Calculated properties

r²SCAN+D3(BJ) run on BiSbSe2Te (R3m), +0.75% biaxial strain in the (0001) plane finished: E_strained − E_unstrained = 0.820 meV atom⁻¹, average in-plane stress (tensile positive) = 0.611 GPa
PBE+D3(BJ) run on Mn₃VO₈ (#166), uniaxial strain ε = +0.75% along [112̄0] finished: magnetic moment per atom = 0.8 μB/atom
PBE run on VZrHf₂O₈ (#25) finished: volumetric mass density = 7.966 g/cm³, mean NN distance = 2.029 Å, a = 3.543 Å, lattice parameter b = 3.547 Å, c lattice constant = 10.40 Å, mean distance d_avg of the 4 nearest atoms from the V site = 1.986 Å
SevenNet-0 (machine-learned potential) run on Al₃AgCo₂ (#8), P = 4.5 GPa finished: volume per atom = 13 Å³/atom
mBJ run on AlIn₃As₄ (#8), biaxially strained by -0.5% in the (001) plane finished: calculated bandgap = 1.1 eV
r²SCAN run on Ti₂LaNaO₆ (#123) finished: volume per atom = 12 Å³/atom
PBEsol run on CdP₄ (#14), uniaxial strain ε = +1.5% along [001] finished: volume per atom = 20 Å³/atom [expt.: unstrained CdP4 (P21/c): volume = 20.67 Å³/atom (diffraction)]
PBE run on ZrSi₃C₂Ge₂ (#156) (remark: doubtful: it includes the strain energy of another functional's geometry) finished: E_f = 0.1 eV per atom
SevenNet-l3i5 (machine-learned potential) run on Sb2SeTe2, sheet, +1% biaxial strain in its plane finished: lowest zone-centre optic mode frequency (negative when imaginary) = 31.56 cm-1
PET-MAD-S 1.6 (machine-learned potential) run on CdAs (#61) finished: volume per atom = 24 Å³/atom
Stillinger-Weber (force field) run on Hg2Zn2S3Se (P3m1) (remark: without LO-TO splitting) finished: highest Γ-point phonon frequency = 428 cm-1
MACE-MPA-0 (machine-learned potential) run on InSe, sheet finished: mean 2D Young's modulus = 47.33 N/m
PET-MAD-S 1.6 (machine-learned potential) run on HfAuTeSe (R3m), at 8 GPa finished: volume per atom = 22 Å³/atom
HSEsol run on Ga₂YN₃ (#164) finished: calculated bandgap = 2.2 eV
HSE06@PBE run on ZrHfSr₂O₆ (#25) finished: calculated Eg (direct) = 5.744 eV
GFN1-xTB (tight binding) run on PbSi4Ge5 (I-4m2) finished: GH = 30.96 GPa, Hill Young's modulus EH = 80.80 GPa, C11 = 116.1 GPa, C12 = 36.28 GPa, C13 = 53.99 GPa
SevenNet-l3i5 (machine-learned potential) run on CoRu₇ (#123), uniaxial strain ε = -0.8% along [001] finished: E_strained − E_unstrained = 0.369 meV atom⁻¹, applied uniaxial stress (σ > 0 for tension) = -1.063 GPa
PBEsol run on Ni₄SiGe₃ (#31), uniaxial strain ε = -3% along [001] finished: volume per atom = 13 Å³/atom
r²SCAN run on ScSi₂NbO₈ (#119), biaxially strained by -3.6% in the (110) plane finished: a = 6.519 Å, c lattice constant = 5.708 Å, volumetric mass density = 4.422 g/cm³, mean NN distance = 1.684 Å, minimum distance from Sc to its nearest neighbors = 2.103 Å, longest Sc–neighbour distance in the first coordination sphere = 2.237 Å
PBEsol run on CdSc₆B₂Sb (#123), +3.6% axial strain along [001] at fixed cross-section finished: mean NN distance = 2.512 Å, minimum distance from Cd to its nearest neighbors = 3.252 Å, longest Cd–neighbour distance in the first coordination sphere = 3.322 Å
Stillinger-Weber (force field) run on Hg₄SSe₃ (#6) (remark: without LO-TO splitting) finished: highest Γ-point phonon frequency = 332 cm-1
CHGNet 0.3.0 (machine-learned potential) run on L10 FeNi finished: volume per atom = 11 Å³/atom [expt.: volume = 11.49 Å³/atom (diffraction)]
LDA+U run on TiZrHf₂O₈ (#111), biaxially strained by +1.5% in the (001) plane finished: calculated bandgap = 3.5 eV
PBE run on Ni₂FeO₃ (#164), biaxially strained by -0.8% in the (101̄0) plane (remark: not the ground state) finished: calculated bandgap = 0.0 eV
GFN1-xTB (tight binding) run on MoNbSe₂S₂ (#156) (remark: without LO-TO splitting) finished: highest Γ-point phonon frequency = 355 cm-1
r²SCAN run on SnSi₄Ge₅ (#82) (remark: doubtful) finished: me* = 0.26 m_e
SCAN run on TaSbO5 (Amm2) finished: E_f = -2.2 eV per atom
MACE-MPA-0+D3(BJ) (machine-learned potential) run on ZnSnCd₂O₄ (#6), biaxially strained by +1.2% in the (001) plane finished: volume per atom = 15 Å³/atom
rVV10 run on MoWTaP₃ (#38) finished: volume per atom = 15 Å³/atom
LDA run on SnIn₅ (#155) (remark: without LO-TO splitting) finished: highest Γ-point phonon frequency = 119 cm-1
revPBE run on Ta₅P₆ (#193) finished: calculated bandgap = 0.0 eV
PBEsol run on Zn₆SeTe₅ (#156), uniaxial strain ε = -2% along [11̄00] finished: hole conductivity effective mass (directional harmonic mean) = 0.219 m_e, E_strained − E_unstrained = 2.374 meV atom⁻¹, applied uniaxial stress (σ > 0 for tension) = -1.300 GPa